Computed values

With DFT (r2SCAN), we obtain for Zr₄Al₃ [P6/mmm] (+2.4% biaxial strain in the (0001) plane) a volume of 20.4 Å³/atom.
Calculations on ZnSe₂ [P6₃/mmc] with LDA (VWN) (remark: doubtful) yield a density of states within about 0.2 eV of the Fermi level of 0.678 states/eV per atom.
Calculations on ZrNb₃N₄ [R3̄m] with PET-MAD-S 1.6 (machine-learned potential) yield a shear modulus (Hill average) of 86.91 GPa, a Young's modulus (Hill average) of 232.5 GPa, an elastic constant C11 of 351.2 GPa, an elastic constant C12 of 151.0 GPa, an elastic constant C13 of 209.5 GPa and an elastic constant C33 of 305.2 GPa.
Calculations on a 2D slab of GeZrBi₂Br₂ (on the lattice of HfZrBi2Br2) with DFT (PBE) (remark: doubtful) yield a density of states within about 0.2 eV of the Fermi level of 0.536 states/eV per atom.
With RPBE, we obtain for a 2D slab of SnMoS₄ (+1% biaxial strain in its plane) a density of states within about 0.2 eV of the Fermi level of 0.394 states/eV per atom.
With HSE06@PBE, we obtain for ordered Ge₂.₅Si₀.₅N₄ [R3̄m] a theoretical smallest direct gap of 3.257 eV.
With AM05, we obtain for CoFe [P4/mmm] (on the lattice of CoPt) a magnetic moment of 2.21 μB/atom. Experiment gives unstrained CoFe (phase not stated) a saturation moment per atom of 2.4 μB (293 K).
Calculations on Ni₃Au [Imm2] (+1% biaxial strain in the (010) plane) with DFT (PBEsol) yield a magnetic moment of 0.40 μB/atom. Measurements on unstrained Ni0.75Au0.25 (alloy, Fm-3m) find a saturation moment per atom of 0.32 μB (quenched solid solution, from saturation magnetisation extrapolated to 0 K).
With DFT-LDA, we obtain for a 2D slab of SnTaVS₆ a formation energy of -0.76 eV/atom.
Calculations on TiSb [P6₃/mmc] (started as wurtzite) with DFT-LDA yield a density of states within about 0.2 eV of the Fermi level of 1.396 states/eV per atom and a mean Fermi velocity of 2.111 10⁵ m/s.
With GFN1-xTB (tight binding), we obtain for ordered GaP₀.₅As₀.₂₅Sb₀.₂₅ [Cm] a lowest optical phonon at the zone centre (negative if imaginary) of 35.41 cm⁻¹.
Calculations on Ba3MgNb2O9 [P-3m1] with SevenNet-l3i5 (machine-learned potential) (remark: without LO-TO splitting) yield a highest zone-center phonon of 750 cm-1. In experiments on it, the highest zone-centre phonon is 789 cm⁻¹ (Raman spectroscopy).
With DFT (PBE), we obtain for ordered Ta₁.₅Nb₀.₅O₅ [Pm] (+3% shear strain between [100] and [010]) a hole mass (harmonic mean over directions) of 2.132 m_e, an energy relative to the unstrained cell of 2.320 meV/atom and a shear stress of 1.740 GPa.
With DFT (r2SCAN), we obtain for YSc2InN4 [P2/m] a shortest distance from Y to its first shell of neighbours of 2.372 Å and a longest distance from Y to its first shell of neighbours of 2.382 Å.
Calculations on PbTi₂SnO₆ [P4/mmm] (at 3 GPa) with DFT (PBE) yield a lattice constant a of 3.936 Å, a lattice constant c of 7.871 Å, a density of 7.049 g/cm³, a mean distance to the nearest neighbour of 2.127 Å, a shortest distance from Sn to its first shell of neighbours of 2.769 Å and a longest distance from Sn to its first shell of neighbours of 2.783 Å.
With PET-OMat-S (machine-learned potential), we obtain for ordered Zr₀.₅Hf₀.₅Si [P2₁/m] a formation energy of -0.88 eV/atom.
Calculations on InB₃Sb₄ [R3m] with DFT (PBE) yield a lowest optical phonon at the zone centre (negative if imaginary) of 12.85 cm⁻¹.
With DFT-LDA, we obtain for RuTa2NbO8 [Cmmm] a theoretical band gap of 0.00 eV.
With DFT (r2SCAN), we obtain for β-brass (CuZn) a density of states within about 0.2 eV of the Fermi level of 0.235 states/eV per atom and a mean Fermi velocity of 13.45 10⁵ m/s.
With PBE0@PBE, we obtain for vacancy-ordered double perovskite Rb₂TeCl₆ (-3.6% biaxial strain in the (001) plane) a theoretical band gap of 3.98 eV. Experimentally, unstrained Rb2TeCl6 (Fm-3m) has an optical gap of 2.38 eV (300 K, diffuse reflectance).
Calculations on rhombohedral Sb₂Se₃ [R3̄m] with SevenNet-0+D3(BJ) (machine-learned potential) yield an elastic constant C44 of 16.28 GPa.
Calculations on ScIr₆AsP₃ [P6̄] with DFT-LDA yield a theoretical band gap of 0.00 eV.
With DFT-LDA, we obtain for Ta₃Ti₃C₄ [P3m1] a density of states within about 0.2 eV of the Fermi level of 0.691 states/eV per atom and a largest spin moment on one atom of 0.000 μB.
Calculations on Ni3SnPbS2 [R-3m] (+1% biaxial strain in the (0001) plane) with DFT (PBE) yield a lattice constant a of 5.583 Å, a lattice constant c of 13.85 Å, a density of 7.543 g/cm³, a mean distance to the nearest neighbour of 2.367 Å, a shortest distance from Pb to its first shell of neighbours of 2.815 Å and a longest distance from Pb to its first shell of neighbours of 2.815 Å.